## Hg3NiF8 (Cmcm)
DFT-r2SCAN results
magnetization M: 0.0 Bohr magnetons per atom

## ilmenite-type sodium niobate
DFT-PBEsol results
cell volume per atom: 13 Å3/atom
expt.: volume 12.83 Å³/atom (diffraction)

## Sr2CoReO6 (I4/m)
PBE+U results
cell volume per atom: 13 Å3/atom
expt.: volume 12.30 Å³/atom (diffraction)

## Ta2Si4C3Ge3 (P3m1)
SevenNet-0 (machine-learned potential) results
remark: doubtful: it includes the strain energy of another functional's geometry
formation energy from the elements: 0.1 eV atom⁻¹

## NiPt (R-3m)
DFT-PBEsol results
magnetization M: 0.5 Bohr magnetons per atom
expt.: NiPt (disordered, Fm-3m): saturation moment per atom 0.25 μB (disordered, vibrating sample magnetometer)

## SnGeSe2 (R-3m)
DFT-PBE results
cell volume per atom: 25 Å3/atom

## CrTaN2 (P4/mmm)
SevenNet-0 (machine-learned potential) results
bulk modulus B: 362 GPa

## B2 InRh
DFT-PBEsol results
a: 3.190 angstrom
mass density: 11.13 g/cm^3
mean nearest-neighbour distance: 2.763 angstrom
expt.: a = 3.2 Å (CsCl type (B2))